DFT results

wurtzite GaP (space group P63mc) (+2% biaxial strain in the (10-10) plane, other dimensions held) was studied in DFT (LDA) (remark: without LO-TO splitting), where its maximum zone-center phonon frequency (no LO-TO splitting) equals 359 cm⁻¹. Experiment gives unstrained GaP (zinc blende, F-43m) a highest zone-centre phonon of 367.3 cm⁻¹ (300 K, Raman scattering).
HfGeSi2O8 (space group Pm) was studied in DFT-PBEsol, where its ΔE_f equals -2.59 eV atom⁻¹.